## AuBi2Y, film with its surfaces parallel to the (101) planes, film thickness ca. 8 Å, Miller indices {112} in the underlying tetragonal lattice, Sn substitution at the outermost Bi positions
r2SCAN results
remark: doubtful: this method may have relaxed the cell to another structure than the given one
vacuum work function: 4.39 eV

## hexagonal Ca3Ga3PtSn2 [#189]
PET-MAD-S 1.6 (machine-learned potential) results
lowest optical-branch frequency at the BZ center (negative for an imaginary mode): 65.73 cm⁻¹

## tetragonal C7Hf2Nb2Ta3 [#107]
PBEsol results
bulk modulus B: 309 GPa

## SrMgZnGa2 [I-4m2], Ge substituting for Ga, 1 in 10
MACE-MPA-0 (machine-learned potential) results
substitution energy E_sub: -0.30 eV

## Ag6InAl [P4/mmm]
PBEsol results
N(E) within ~0.4 eV of EF: 0.302 states/eV per atom

## orthorhombic HNSr(0 0 1) slab [#63], 13.6-Å-thick slab
PBEsol results
surface energy γ: 0.34 J m-2

## CrAs2 [Pnn2]
r2SCAN results
theoretical energy gap between occupied and unoccupied states: 0.000 eV

## orthorhombic MoNi2Ru3(0 1 0) slab [#38], 8.0-Å-thick slab
PET-OMat-S (machine-learned potential) results
surface energy γ: 2.63 J m-2

## ilmenite-type GeMgO3, W atom occupying a Mg lattice site, substitution level 1/8
r2SCAN results
remark: doubtful: the moment doesn't fit the electron count, so bands are partly filled on this k-mesh
theoretical widest gap in the density of states around EF: 3.438 eV
theoretical energy gap between occupied and unoccupied states: 0.000 eV
experimental value: undoped GeMgO3 (Pbca): optical gap 5.68 eV (polycrystal, 295 K, diffuse reflectance)

## tetragonal Au5InY4(1 1 0) slab [#123], 5.0-Å-thick slab
HSE06 results
vacuum work function: 3.41 eV

## monoclinic Br2ClY [#12], atomically thin sheet, number of layers: 1
r²SCAN+D3(BJ) results
electron affinity (EA): 3.28 eV

## tetragonal GeMnSr(1 0 0) slab [#129], 9.9-Å-thick slab
HSE12 results
magnetic moment: 1.26 Bohr magnetons per atom

## rocksaline MgMoN2, Pd atom occupying a Mg lattice site, substitution level 1/8
r²SCAN+rVV10 results
theoretical widest gap in the density of states around EF: 0.800 eV
theoretical energy gap between occupied and unoccupied states: 0.000 eV

## tetragonal Co5Mn(1 1 0) slab [#123], 10.3-Å-thick slab
HSE06 results
remark: doubtful
vacuum work function: 4.11 eV

## trigonal BaSi2 [#164], neutral interstitial Ni, supercell of 54 atoms, under silicon-rich conditions
PBEsol results
ΔEf: 0.68 eV

## monoclinic In6NiRh5 [#10], neutral vacancy on the In sublattice (next to 6 In, 1 Ni and 7 Rh), 24-site supercell
HSE06 results
N(E) within ~0.4 eV of EF: 0.293 states/eV per atom

## Ga6AlN7 [R3m], Si substituting for N (site 1 of 7), 4.76% Si
LDA results
remark: doubtful: the moment doesn't fit the electron count, so bands are partly filled on this k-mesh
net spin magnetic moment per cell: 0.750 μ_B
maximum site-projected spin moment: 0.264 μ_B

## monoclinic CsTe2Ti [#15], neutral Te on the Ti site, 32-site supercell
r2SCAN results
net spin magnetic moment per cell: 4 μ_B
maximum site-projected spin moment: 0.960 μ_B

## Co5Pd3 [I4/mmm]
PET-OMat-S (machine-learned potential) results
C44: 108.9 GPa
νH: 0.283

## cubic Cu2PdPt(1 1 0) slab [#225], 10.5-Å-thick slab
HISS+SOC results
theoretical energy band gap: 0.00 eV

## monoclinic Ag4Ga5Zn2(0 0 1) slab [#12], 18.9-Å-thick slab
PBEsol results
surface energy γ: 1.02 J m-2

## rhombohedral HgMnO3 [#148], neutral interstitial H, 30-site supercell
PBEsol+DMFT results
largest paramagnetic-state d-shell local moment at long times: 3.853 μ_B
largest instantaneous d-shell magnetic moment: 3.948 μ_B

## tetragonal AlPt9Ta2 [#123]
HSE06 results
N(E) within ~0.4 eV of EF: 0.475 states/eV per atom

## rhombohedral Cd2S6SeZn5 [#160], neutral Cd on the Zn site (site 1 of 5), 42-atom cell, μi = μi(pure element)
PET-OMat-S (machine-learned potential) results
ΔEf: 0.34 eV